* Ti2PSe2 [P-3m1]: r2SCAN K0 39 GPa
* Li2AgAuGa4O8 [P2/m]: r2SCAN net magnetization 0.00 Bohr magnetons per atom
* TlGa3F12 [R-3m]: HSE06 theoretical Eg (direct) 5.80 eV
* Gd2Y3Sc27O48 [R-3]: r2SCAN (remark: the magnetic order is undecided) net magnetization 0.17 Bohr magnetons per atom
* LiAgAlBS4 [I-4]: r2SCAN mass per unit volume 3.20 g/cc, atomisation energy per atom 4.14 eV per atom
* BiNbO4 [P-1]: HSE06 theoretical VBM–CBM gap 3.83 eV; vs observed: band gap = 3.36 eV (powder, diffuse reflectance)
* Cu3ScAl2O6 [P63/mcm]: r2SCAN net magnetization 0.00 Bohr magnetons per atom
* La3AgSb2Te2(021) [Cc]: r2SCAN+rVV10 surface formation energy 0.83 J m⁻²